Sc6RhTe2 (P-62m): theory against experiment

Lattice constant a. Calculations give 7.705 Å with DFT (PBEsol). Experiment gives 7.718 Å (diffraction) and 7.74 Å (polycrystal, 295 K, powder X-ray diffraction).

Band gap. Calculations give 0.00 eV with r²SCAN+rVV10, 0.00 eV with r2SCAN meta-GGA, 0.00 eV with DFT (PBE), 0.00 eV with DFT-LDA and 0.00 eV with DFT (PBEsol). Experiment gives 0 eV (a metal, no gap).

Lattice constant c. Calculations give 3.73 Å with DFT (PBEsol). In the lab it is 3.838 Å (diffraction).

Volume. Calculations give 21.79 Å³/atom with r²SCAN+rVV10, 21.31 Å³/atom with DFT (PBEsol), 22.22 Å³/atom with SevenNet-l3i5 (machine-learned potential), 22.04 Å³/atom with r2SCAN meta-GGA and 22.19 Å³/atom with DFT (PBE). Measurements give 22.00 Å³/atom (diffraction).